Simulation summary

barium bismuth oxide (Ba2Bi2O5) (No. 14), ε_biax = -2.4% in the (001) plane / CHGNet 0.3.0 (machine-learned potential) / atomic volume: 19.9 Å3/atom
indium gallium antimonide (In2GaSb3) (No. 119), ε_biax = +3% in the (001) plane / PET-OMat-S (machine-learned potential) / atomic volume: 35.2 Å3/atom
Ge2PbSi (No. 115) / DFT (LDA) / atomic volume: 25.2 Å3/atom
TiIrO4 (Pmmm), +2% uniaxial strain along [010] / MACE-MPA-0 (machine-learned potential) / atomic volume: 11.1 Å3/atom
Pb2STe (No. 123) / DFT-PBEsol / atomic volume: 29.9 Å3/atom
Y4AsO4Cl (P2/m), -1% uniaxial strain along [010] / MACE-MPA-0+D3(BJ) (machine-learned potential) / atomic volume: 17.0 Å3/atom
Ge2InTaTe8 (No. 8) / rev-vdW-DF2 / atomic volume: 30.8 Å3/atom
AlB4NP4 (No. 160) / DFT-PBEsol / atomic volume: 11.5 Å3/atom
silicon dioxide (No. 182) / Tersoff (force field) / atomic volume: 16.5 Å3/atom [experiment: SiO2 (P3221): volume 12.55 Å³/atom (diffraction)]
GeO8SiZr2 (No. 115) / rigid-ion Morse (force field) / atomic volume: 25.5 Å3/atom
titanium platinum selenide (Ti2Pt3Se10) (No. 164) / PBE+D3(BJ) / atomic volume: 20.6 Å3/atom
CdHgSSe (No. 156) / PET-OMAD-S (machine-learned potential) / atomic volume: 26.7 Å3/atom
tantalum cobalt sulfide (Ta9Co2S6) (No. 189), ε_biax = +0.75% in the (0001) plane / SevenNet-0 (machine-learned potential) / atomic volume: 18.1 Å3/atom
NiAs-type chromium monoantimonide, 15 GPa / DFT (r2SCAN) (remark: doubtful) / atomic volume: 18.2 Å3/atom [experiment: CrSb (P63/mmc) at ambient pressure: volume 19.88 Å³/atom (diffraction)]
Sb2Te3 (R-3m) / DFT (LDA) / atomic volume: 31.0 Å3/atom [experiment: volume 31.97 Å³/atom (302 K, diffraction)]
Heusler Au2InLa / DFT-PBEsol / atomic volume: 22.5 Å3/atom
intermetallic Fe3Rh2Co3Ga2 (No. 99) / DFT-PBE / atomic volume: 12.5 Å3/atom
simple cubic elemental antimony / DFT (LDA) / atomic volume: 28.4 Å3/atom [experiment: volume 31.55 Å³/atom (diffraction)]
B20 RuGe (P213) / PET-OMat-S (machine-learned potential) / atomic volume: 14.6 Å3/atom
ClCoN2Zr (No. 22), ε_biax = +2.4% in the (001) plane / DFT-PBEsol / atomic volume: 15.0 Å3/atom
ClMg2P (No. 160) / DFT-PBE / atomic volume: 25.9 Å3/atom
Ga2AlAs3 (I-4m2) / PET-MAD-S 1.6+D3(BJ) (machine-learned potential) / atomic volume: 22.5 Å3/atom
HTiS2 (Cmcm) / DFT (r2SCAN) / atomic volume: 15.2 Å3/atom
lead zirconium titanium oxide (Pb3ZrTi2O9) (No. 99), +1.6% uniaxial strain parallel to [001] / MACE-MPA-0 (machine-learned potential) / atomic volume: 14.9 Å3/atom